Q: What does r2SCAN+rVV10 give for a two-dimensional (2D) nanosheet of Ga6S2Se3Te (space group Cm) (layer count 3) (remark: doubtful)?
A: The electron affinity χ is 4.51 eV.

Q: What does GGA-PBE give for a (110) film of KNaH2 (about 10 Å thick ({100} on the underlying cubic axes))?
A: The electron affinity χ is 0.80 eV.

Experiment gives the (110) surface of InP (F-43m) an electron affinity of 4.4 eV ((110) face, derived from the photoelectric threshold).
Task: estimate the PBE0@PBE result for the (110) surface of zinc-blende InP (space group F-43m) (4.2 Å film).
Answer: electron affinity χ 3.01 eV

Q: What does HSE06@PBE give for the (110) facet of rutile GeO2 (space group P4_2/mnm) (12.5 Å thin film)?
A: The electron affinity χ is 6.06 eV.

Q: What does HSE give for the (11-20) surface of Al2PAs (space group R3m) (6.0 Å film)?
A: The electron affinity χ is 4.92 eV.

Task: estimate the HSEsol result for the (11-20) facet of Al5AsP4 (space group R3m) (7.9 Å thin film).
Answer: electron affinity χ 4.16 eV

Q: What does GGA-PBEsol give for the (11-20) facet of AlGa4P5 (space group R3m) (3.9 Å thin film)?
A: The electron affinity χ is 3.84 eV.

Q: What does SCAN give for the (010) surface of MgMnS2 (space group Cm) (7.3 Å film) (remark: not the ground state)?
A: The electron affinity χ is 4.02 eV.

Q: What does GGA-PBEsol give for the (11-20) facet of AlN4ScY2 (space group R3m) (6.5 Å thin film)?
A: The electron affinity χ is 2.00 eV.

Task: estimate the HSE06@PBE result for a two-dimensional (2D) nanosheet of orthorhombic P2Si (space group Pbam) (layer count 1).
Answer: electron affinity χ 3.81 eV

Q: What does LDA give for a two-dimensional (2D) nanosheet of BiSbSe3 (space group R3m) (layer count 2)?
A: The electron affinity χ is 5.07 eV.

Task: estimate the LDA result for a two-dimensional (2D) nanosheet of GeSb4SnTe8 (remark: doubtful).
Answer: electron affinity χ 4.48 eV

Task: estimate the GGA-PBE result for the (11-20) facet of ClI2Na3 (space group P-3m1) (6.6 Å thin film).
Answer: electron affinity χ 2.46 eV

In experiments on HgTe (F-43m), the electron affinity is 5.5 eV.
Task: estimate the HSE06@PBE result for the (10-10) surface of cinnabar HgTe (space group P3121) (10.9 Å film).
Answer: electron affinity χ 4.04 eV

Task: estimate the GGA-PBEsol result for the (010) facet of Ge4SnTe5 (space group Cm) (4.2 Å thin film).
Answer: electron affinity χ 4.05 eV

Q: What does LDA give for a sheet of α-Hg2MoO4 (space group C2/c) (2 layers)?
A: The electron affinity χ is 4.49 eV.

Experiment gives InSb (phase not stated) an electron affinity of 4.59 eV (77 K).
Q: What does GGA-PBE give for the (11-20) facet of wurtzite InSb (4.6 Å thin film)?
A: The electron affinity χ is 3.56 eV.

When O2Ti (phase not stated) is measured, the electron affinity is 3.9 eV.
Q: What does HSE give for the (100) facet of alpha-PbO2-type O2Ti (9.1 Å thin film)?
A: The electron affinity χ is 4.89 eV.

Task: estimate the GGA-PBEsol result for the (100) facet of Hg2MgTe3 (space group I-4m2) (6.9 Å thin film).
Answer: electron affinity χ 4.02 eV

Q: What does HSE06@PBE give for the (100) facet of GaInN2 (space group Pmn2_1) (5.1 Å thin film)?
A: The electron affinity χ is 4.63 eV.

Task: estimate the GGA-PBEsol result for a (110)-oriented film of InN (approx. thickness 11 Å, Al instead of the outermost In).
Answer: electron affinity χ 4.98 eV

As measured, ITl (Cmcm) has an electron affinity of 3 eV.
Task: estimate the LDA result for a two-dimensional (2D) nanosheet of orthorhombic ITl (layer count 1).
Answer: electron affinity χ 2.90 eV

Task: estimate the HSE06@PBE result for the neutral Te vacancy (next to 3 Bi and 3 Ge) in a sheet of BiGeSbTe4 (cell size N_atoms = 28) (remark: doubtful).
Answer: electron affinity χ 4.26 eV

Q: What does GGA-PBE give for the (100) facet of Cd3SSe2 (space group Imm2) (8.6 Å thin film)?
A: The electron affinity χ is 4.38 eV.

Task: estimate the LDA result for the (100) facet of Cl5Li2Lu (space group I4/m) (4.0 Å thin film).
Answer: electron affinity χ 5.05 eV

Q: What does HSE06@PBE give for a (0001)-oriented film of N4Si3 (thickness ≈ 7 Å)?
A: The electron affinity χ is 3.34 eV.

Q: What does GGA-PBEsol give for the (11-20) surface of ZnZrO3 (space group R3c) (10.6 Å film)?
A: The electron affinity χ is 3.73 eV.

Q: What does GGA-PBEsol give for a two-dimensional (2D) nanosheet of MoSSe?
A: The electron affinity χ is 3.99 eV.

When O5Ta2 (phase not stated) is measured, the electron affinity is 3.2 eV.
Q: What does LDA give for the (010) facet of O5Ta2 (space group Cmmm) (6.5 Å thin film)?
A: The electron affinity χ is 4.06 eV.

Q: What does GGA-PBEsol give for the (010) facet of CdSe2Zn (space group Pmc2_1) (7.2 Å thin film)?
A: The electron affinity χ is 4.03 eV.

As measured, GaN (P63mc) has an electron affinity of 4.11 eV.
Q: What does r2SCAN+D3(BJ) give for the (001) surface of rock-salt GaN (space group Fm-3m) (12.8 Å film)?
A: The electron affinity χ is 4.46 eV.

Q: What does GGA-PBEsol give for the (010) facet of AgCuS (space group Cmcm) (6.7 Å thin film)?
A: The electron affinity χ is 4.48 eV.